Computed values

tetragonal SrRhFeB2 (I-4m2) was studied in hybrid DFT (HSE06) (remark: doubtful: a missing or small moment may come from starting with too little spin, or none), where its energy of formation equals -0.1 eV/atom.
orthorhombic ZnPt2In (Pmm2) was studied in BEEF-vdW, where its density of states within about 0.2 eV of the Fermi level equals 0.286 states/eV per atom and its mean Fermi velocity equals 10.46 10⁵ m/s.
Within hybrid DFT (HSE06), orthorhombic CoCuZnAl (Cmm2) is found to have a calculated band gap of 0.0 eV.
rhombohedral MgCd2Zn2Te5 (R3m) was studied in PET-OMat-S (machine-learned potential), where its lowest optical phonon at the zone centre (negative if imaginary) equals 22.36 cm⁻¹.
Within DFT (r2SCAN), Si2GeSn (Fmm2) (+1.5% uniaxial strain along [001]) is found to have a volume of 26 Å³/atom.
trigonal ScCu3Al2O6 (P-3m1) was studied in SCAN (remark: doubtful: it includes the strain energy of another functional's geometry), where its energy of formation equals -2.4 eV/atom.
Within DFT (PBEsol), monoclinic BaSrZrS4 (P21/m) is found to have a hole mass (harmonic mean over directions) of 1.258 m_e.
cubic ordered Mg0.25Hg0.75Se (Pm-3m) was studied in hybrid DFT (HSE06), where its transverse speed of sound in a polycrystal equals 1.595 km/s and its elastic Debye temperature equals 188.2 K.
orthorhombic MnCd3O4 (Pmmm) was studied in DFT (r2SCAN) (remark: not the ground state), where its volume equals 13 Å³/atom.
Within HSE06+BSE, LaInO3 (R-3c) is found to have a refractive index at 589 nm with excitons of 2.190.
orthorhombic LaAuSi (Pmmm) (at the lattice parameters of LaZnSi) was studied in DFT (PBEsol), where its electron-phonon coupling constant λ equals 0.526 and its electrons' mean free path at 300 K equals 5.886 nm.
Within hybrid DFT (HSE06), rhombohedral PtCoO2 (R-3m) (+2.25% [0001]/[11-20] shear strain) is found to have a calculated band gap of 0.0 eV. Measurements on unstrained PtCoO2 (delafossite 3R, R-3m) find a band gap of 0 eV (metallic, no gap).
monoclinic ordered InP0.4As0.6 (Cm) (6 GPa) was studied in DFT (PBEsol), where its volume equals 25 Å³/atom.
orthorhombic Pb3Hg3SeTe5 (Pmm2) was studied in DFT (PBEsol), where its mean electron mass equals 0.26 m_e.
Within DFT (r2SCAN), BaZrP2O8 (P-3m1) is found to have a lowest optical phonon at the zone centre (negative if imaginary) of -60.48 cm⁻¹.
Ba4Ge3O10 (I4/mmm) (+0.75% uniaxial strain along [110]) was studied in PET-MAD-S 1.6+D3(BJ) (machine-learned potential), where its volume equals 13 Å³/atom.
tetragonal Y4CNO2 (I4/mmm) (at the lattice parameters of Sc4CNO2) was studied in r2SCAN+rVV10, where its density of states within about 0.2 eV of the Fermi level equals 0.163 states/eV per atom.
rhombohedral ordered In0.2Al0.8N (R-3m) (+1.6% biaxial strain in (0001), no Poisson relaxation) was studied in hybrid DFT (HSE06), where its calculated smallest direct gap equals 4.329 eV. In the lab, In0.2Al0.8N (alloy, P63mc) shows a band gap of 4.44 eV (film, in the basal plane, 300 K, spectroscopic ellipsometry).
Within DFT (r2SCAN), cubic Cu3Sn (Pm-3m) is found to have an energy of formation of 0.1 eV/atom. In experiments on Cu3Sn (phase not stated), the formation enthalpy is -8 kcal/mol (298 K).
monoclinic CsHF (C2/m) (1.5 GPa) was studied in DFT (r2SCAN), where its static permittivity equals 5.
Within LDA+SOC, orthorhombic MgSiPSb (I212121) is found to have a mean electron mass of 0.20 m_e.
Within DFT (r2SCAN), Co2Si (P-62m) is found to have a density of states within about 0.2 eV of the Fermi level of 0.224 states/eV per atom, a spin polarisation near the Fermi level of -0.31 % and a largest spin moment on one atom of 1.405 μB.
La2SeSHF (P3m1) (1 + 1 superlattice) was studied in DFT (r2SCAN), where its density equals 5.729 g/cm³, its mean distance to the nearest neighbour equals 2.629 Å, its lattice constant a equals 4.155 Å, its lattice constant c equals 7.924 Å, its mean distance from Se to its 12 nearest neighbours equals 3.158 Å and its mean distance from S to its 12 nearest neighbours equals 3.066 Å.
trigonal Sn3SSeTe (P3m1) was studied in PET-OMat-S (machine-learned potential), where its energy of formation equals -0.4 eV/atom.
Within DFT (r2SCAN), tetragonal Tl2CdSnTe4 (I-42m) is found to have an energy of formation of -0.2 eV/atom.
Within PET-MAD-S 1.6 (machine-learned potential), monoclinic Zn2SnTeSe3 (Cm) is found to have a transverse speed of sound in a polycrystal of 2.069 km/s and an elastic Debye temperature of 227.4 K.
Within DFT (r2SCAN), Rh10ZnCd (I4/mmm) is found to have a calculated band gap of 0.0 eV.
Within DFT (PBEsol), cubic ordered MgS0.25Se0.75 (Pm-3m) (12 GPa) is found to have a volume of 17 Å³/atom.
Within HSE06+D3(BJ), InSbSTe2 (C2/m) is found to have a volume of 27 Å³/atom.
hexagonal LaCuO2 (P63/mmc) was studied in SCAN, where its calculated smallest direct gap equals 2.843 eV.
Within SCAN0, rhombohedral YCdInO4 (R3m) (at the lattice parameters of ScCdInO4) is found to have a calculated smallest direct gap of 3.815 eV.
Within DFT (r2SCAN), CsCaAs (P4/nmm) is found to have a volume of 37 Å³/atom.